PBE0@PBE predicts that Hf2SnSiO8 (#119) (+1% biaxial strain in the (001) plane) has a calculated smallest valence-to-conduction band gap at the same k-point of 6.094 eV.
GW (G₀W₀@PBE) gives HfSnSe4 (P-3m1) a calculated smallest valence-to-conduction band gap at the same k-point of 1.569 eV.
HSE06@PBE predicts that KMgYN2 (#115) (at 2 GPa) has a calculated smallest valence-to-conduction band gap at the same k-point of 2.774 eV.
hybrid DFT (HSE06) predicts that MgSnN2 (P3m1) has a calculated smallest valence-to-conduction band gap at the same k-point of 0.570 eV. Experiment gives MgSnN2 (alloy, Fm-3m) a band gap of 2.3 eV.
GW (G₀W₀@PBE) predicts that monoclinic NaOH (P21/m) (-2% uniaxial strain along [100]) has a calculated smallest valence-to-conduction band gap at the same k-point of 5.689 eV.
DFT-PBEsol predicts that a two-dimensional (2D) nanosheet of molybdenum disulphide (MoS2) (on the lattice of MoSe2) has a calculated smallest valence-to-conduction band gap at the same k-point of 1.369 eV.
PBE+D3(BJ) gives a sheet of Al6Te3Se2S a calculated smallest valence-to-conduction band gap at the same k-point of 1.540 eV.
WC gives sodium hexafluoroscandate (Na3ScF6) (#225) a calculated smallest valence-to-conduction band gap at the same k-point of 5.851 eV.